Computed values

Crystal, Symmetry, Case, Theory, Remark, Result, experiment
C2SiZr, "P3m1, trigonal", at p = 10 GPa, PET-OMat-S+D3(BJ) (machine-learned potential), without LO-TO splitting, highest phonon wavenumber at q = 0 (without LO–TO splitting) 831 cm^-1, -
Al3Ga2In2P7, "R3m, rhombohedral", -, DFT-PBEsol, -, "speed of sound (shear waves, polycrystal) 3.415 km/s; Θ_D (elastic) 405.7 K", -
HfCl2I2, P2/c, -, DFT (LDA), -, maximum zone-centre phonon frequency ω_max of the modelled cell 313.1 cm^-1, -
Al3Hf2Pd, "R-3m, rhombohedral", -, rev-vdW-DF2, -, formation enthalpy -0.67 eV per atom, -
InSH, P-6m2, -, WC, -, volume 14.3 Å3/atom, -
Co2VZn, "P4/mmm, tetragonal", strained +1.5% in shear between [110] and [001], DFT-PBEsol, without LO-TO splitting, highest phonon wavenumber at q = 0 (without LO–TO splitting) 293 cm^-1, -
NiTaTi, "Fmmm, orthorhombic", -, DFT-PBEsol, -, resistivity ρ at 300 K 59.1 μΩ·cm, -
CaRhCoP2, I-4m2, +3% shear strain between [110] and [001], DFT-PBEsol, -, magnetization M 0.11 μB/atom, -
HfN4TaV2, "Pmm2, orthorhombic", -, DFT (r2SCAN), -, density of states N(E) averaged over approximately E_F ± 0.2 eV 0.529 states/eV per atom, -
Sb2Te3, P21/m, -, MACE-MPA-0 (machine-learned potential), -, bulk elastic modulus 18 GPa, "Sb2Te3 (R-3m): bulk modulus 30.2 GPa (powder, high-pressure X-ray diffraction)"
ordered In0.2Al0.8P, "R3m, rhombohedral", -, DFT-PBEsol, -, formation enthalpy -0.49 eV per atom, -
CuGa2Ti2Zr, "I4/mmm, tetragonal", -, MACE-MPA-0 (machine-learned potential), -, bulk elastic modulus 115 GPa, -